Calculated properties

According to r2SCAN, SrPtP [P-6m2] has a phonon-limited basal-plane resistivity at 300 K of 19.41 μΩ cm, a phonon contribution to the c-axis resistivity at 300 K of 283.1 μΩ cm, an electron-phonon mass enhancement parameter λ of 0.602 and a 300 K electron mean free path of 5.466 nm.

According to HSE06, Hf4SnPbAs6 [I-42m, #121] has a mean atomic volume of 20.3 A^3/atom.

According to r2SCAN, KLi2Bi [Pmmn, #59] has a mean atomic volume of 29.1 A^3/atom.

In the lab, MgS (Fm-3m) shows a volume of 17.61 Å³/atom (diffraction). At the r2SCAN level, MgS [R3m, #160] shows a mean atomic volume of 22.7 A^3/atom.